{"compound": "half-Heusler TaFeSb", "space_group": "F-43m", "method": "WC", "minimum optical phonon frequency ω_min at the Γ point (imaginary modes negative) [cm-1]": 184.0}
{"compound": "NbZr2TiSi4", "space_group": "Pm", "method": "SevenNet-0 (machine-learned potential)", "minimum optical phonon frequency ω_min at the Γ point (imaginary modes negative) [cm-1]": 104.5}
{"compound": "AgGaSSe", "space_group": "P-6m2", "method": "PBE+D3(BJ)", "minimum optical phonon frequency ω_min at the Γ point (imaginary modes negative) [cm-1]": -27.29}
{"compound": "ordered Cd₀.₅Hg₀.₅S₀.₅Te₀.₅", "space_group": "R3m, #160", "system": "+3% equibiaxial strain in (0001)", "method": "r²SCAN", "minimum optical phonon frequency ω_min at the Γ point (imaginary modes negative) [cm-1]": 17.86}
{"compound": "aluminum arsenide AlAs", "system": "[111] axis strained uniaxially by -3%", "method": "PBE", "minimum optical phonon frequency ω_min at the Γ point (imaginary modes negative) [cm-1]": 349.8, "mean high-frequency relative permittivity": 9.473, "lab value": "unstrained AlAs (F-43m): electronic permittivity 8.16"}
{"compound": "intermetallic Ni₂Cu₃Al₃", "space_group": "P-6m2, #187", "method": "MACE-MPA-0 (machine-learned potential)", "minimum optical phonon frequency ω_min at the Γ point (imaginary modes negative) [cm-1]": 29.78}
{"compound": "wurtzite InN", "space_group": "P63mc", "system": "+0.75% shear strain between [11-20] and [0001]", "method": "r²SCAN+D3(BJ)", "minimum optical phonon frequency ω_min at the Γ point (imaginary modes negative) [cm-1]": 86.37}
{"compound": "PtIrSi", "space_group": "Pm", "method": "MACE-MPA-0 (machine-learned potential)", "minimum optical phonon frequency ω_min at the Γ point (imaginary modes negative) [cm-1]": 34.37}